DFT results

r2SCAN+rVV10 predicts that manganese carbodiimide (space group R-3m) has a largest atomic moment of 4.16 μB, a magnetisation of 0.00 T and a lead of parallel spins over the best other order of -70 meV per magnetic atom.

DFT-r2SCAN gives Ti2SnB (space group R3m) a largest atomic moment of 0.76 μB, a magnetisation of 0.00 T, a size of the spin polarisation at Fermi level of 0.0 % and a lead of parallel spins over the best other order of -10.8 meV per magnetic atom.

r2SCAN+U gives Na2CuNiO4 (space group P2/m) (remark: the magnetic order is undecided) a largest atomic moment of 1.00 μB, a magnetisation of 0.14 T and a lead of parallel spins over the best other order of 0.0 meV per magnetic atom.

In the lab, FeO (Fm-3m) shows an ordered moment of 4.03 μB (for Fe, for the composition Fe₀.₉₉O, at 8 K, by neutron diffraction, on a powder). r2SCAN+U gives iron(II) oxide (space group P21/c) a largest atomic moment of 3.41 μB and a magnetisation of 0.00 T.

DFT-r2SCAN gives FeSbO3 (space group P2/c) a largest atomic moment of 3.46 μB, a magnetisation of 0.00 T and a lead of parallel spins over the best other order of -401 meV per magnetic atom.

DFT-r2SCAN predicts that Mn3P2 (space group P42/nmc) has a largest atomic moment of 4.11 μB, a magnetisation of 0.00 T and a lead of parallel spins over the best other order of -263.7 meV per magnetic atom.

DFT-r2SCAN gives Li2MnGeO4 (space group Pmn21) a largest atomic moment of 4.01 μB, a magnetisation of 0.00 T and a lead of parallel spins over the best other order of -7 meV per magnetic atom.

In experiments on LuVO3 (Pnma), the ordered moment is 1.2 μB (single crystal, for V, single-crystal neutron diffraction and spherical neutron polarimetry). r2SCAN+rVV10 gives LuVO3 perovskite a largest atomic moment of 1.50 μB, a magnetisation of 0.43 T and a lead of parallel spins over the best other order of 3.6 meV per magnetic atom.

DFT-r2SCAN predicts that CeNiSi (space group I41md) has a largest atomic moment of 0.53 μB, a magnetisation of 0.12 T, a size of the spin polarisation at Fermi level of 38 % and a lead of parallel spins over the best other order of 6 meV per magnetic atom.

DFT-r2SCAN predicts that Eu3Ga4Si2 (space group P-62m) has a largest atomic moment of 6.81 μB, a magnetisation of 0.40 T, a size of the spin polarisation at Fermi level of 9 % and a lead of parallel spins over the best other order of -3 meV per magnetic atom.

As measured, Fe2AlB2 (Cmmm) has an ordered moment of 1.3 μB (for Fe, 8 K, neutron powder diffraction) and a net moment of 0.48 μB/atom (at 2 K, by magnetometry, on a single crystal). DFT-r2SCAN predicts that Fe2AlB2 MAB phase has a largest atomic moment of 1.56 μB, a magnetisation of 0.77 T, a size of the spin polarisation at Fermi level of 77 % and a lead of parallel spins over the best other order of 14.7 meV per magnetic atom.

DFT-PBE predicts that V2FeB6 (space group P6/mmm) has a largest atomic moment of 1.06 μB, a magnetisation of 0.00 T, a size of the spin polarisation at Fermi level of 0.0 % and a lead of parallel spins over the best other order of -3 meV per magnetic atom.

DFT-r2SCAN predicts that NbCoPd2 (space group I4/mmm) (remark: the magnetic order is undecided) has a largest atomic moment of 1.77 μB, a magnetisation of 0.00 T, a size of the spin polarisation at Fermi level of 0.0 % and a lead of parallel spins over the best other order of -4 meV per magnetic atom.

DFT-r2SCAN gives Tl3Fe3O3(AsO4)2 (space group C2) a largest atomic moment of 3.69 μB, a magnetisation of 0.00 T and a lead of parallel spins over the best other order of -257 meV per magnetic atom.

DFT-r2SCAN gives GdThSbO2 (space group Cmce) a largest atomic moment of 6.87 μB, a magnetisation of 0.00 T and a lead of parallel spins over the best other order of -4 meV per magnetic atom.

Experiment gives UPtGa (P-62m) a saturation moment per atom of 0.4 μB (Fe2P type, polycrystal, 4.2 K, spontaneous moment). DFT-r2SCAN gives UPtGa (space group P-62m) a largest atomic moment of 2.24 μB, a magnetisation of 0.00 T, a size of the spin polarisation at Fermi level of 0.0 % and a lead of parallel spins over the best other order of -33 meV per magnetic atom.

DFT-r2SCAN gives Li3GdRh5B (space group P2/m) a largest atomic moment of 7.06 μB, a magnetisation of 0.51 T and a size of the spin polarisation at Fermi level of 16 %.

DFT-r2SCAN gives Mn3Pt5 (space group Im-3m) a largest atomic moment of 4.03 μB, a magnetisation of 0.00 T, a size of the spin polarisation at Fermi level of 0.0 % and a lead of parallel spins over the best other order of -139.3 meV per magnetic atom.

r2SCAN+U gives RbCrF3 (space group Cmcm) a largest atomic moment of 3.11 μB, a magnetisation of 0.00 T and a lead of parallel spins over the best other order of -63.8 meV per magnetic atom.

r2SCAN+U predicts that V7O8 (space group Amm2) has a largest atomic moment of 2.18 μB, a magnetisation of 0.00 T and a lead of parallel spins over the best other order of -219.4 meV per magnetic atom.

Measurements on CaFeO3 (P21/c) find an ordered moment of 3.5 μB (for Fe, the larger of two sites' moments, by neutron diffraction). DFT-HSE06 predicts that monoclinic calcium ferrate(IV) has a largest atomic moment of 3.87 μB and a magnetisation of 0.88 T.

DFT-r2SCAN gives CoSeS (space group P213) a largest atomic moment of 1.08 μB, a magnetisation of 0.25 T, a size of the spin polarisation at Fermi level of 100 % and a lead of parallel spins over the best other order of 86 meV per magnetic atom.

DFT-r2SCAN predicts that ScPdB (space group F-43m) has a largest atomic moment of 0.11 μB, a magnetisation of 0.10 T, a size of the spin polarisation at Fermi level of 28 % and a lead of parallel spins over the best other order of 1 meV per magnetic atom.

DFT-r2SCAN predicts that Y3Mn2N5 (space group Immm) has a largest atomic moment of 2.74 μB, a magnetisation of 0.00 T, a size of the spin polarisation at Fermi level of 0.0 % and a lead of parallel spins over the best other order of -275 meV per magnetic atom.

DFT-r2SCAN gives B2 MnNi (space group Pm-3m) a largest atomic moment of 3.78 μB, a magnetisation of 2.25 T, a size of the spin polarisation at Fermi level of 39 % and a lead of parallel spins over the best other order of 17 meV per magnetic atom.

DFT-r2SCAN gives Ta2Co21B6 (space group Fm-3m) (remark: the magnetic order is undecided) a largest atomic moment of 2.11 μB, a magnetisation of 1.01 T and a size of the spin polarisation at Fermi level of 40 %.

r2SCAN+U gives Cr4O5(OH)3 (space group Pm) (remark: the magnetic order is undecided) a largest atomic moment of 2.36 μB, a magnetisation of 1.05 T, a size of the spin polarisation at Fermi level of 100 % and a lead of parallel spins over the best other order of 2.2 meV per magnetic atom.

Measurements on CaMnGe2O6 (C2/c) find an ordered moment of 4.44 μB (for Mn, 1.4 K, neutron powder diffraction). r2SCAN+U predicts that pyroxene CaMnGe2O6 has a largest atomic moment of 4.21 μB, a magnetisation of 0.00 T and a lead of parallel spins over the best other order of -8 meV per magnetic atom.

r2SCAN+U predicts that MnVO4 (space group Cc) has a largest atomic moment of 3.29 μB, a magnetisation of 0.74 T and a lead of parallel spins over the best other order of 2 meV per magnetic atom.

DFT-r2SCAN gives NpNi2Ge2 (space group I4/mmm) a largest atomic moment of 3.67 μB, a magnetisation of 0.00 T, a size of the spin polarisation at Fermi level of 0.0 % and a lead of parallel spins over the best other order of -262 meV per magnetic atom.

DFT-r2SCAN predicts that Ni9Sn (space group P4/mmm) (remark: the magnetic order is undecided) has a largest atomic moment of 0.87 μB, a magnetisation of 0.50 T, a size of the spin polarisation at Fermi level of 62 % and a lead of parallel spins over the best other order of 0.0 meV per magnetic atom.

DFT-PBE gives NbFeGe (space group P-62m) a largest atomic moment of 1.86 μB, a magnetisation of 0.00 T, a size of the spin polarisation at Fermi level of 0.0 % and a lead of parallel spins over the best other order of -40 meV per magnetic atom.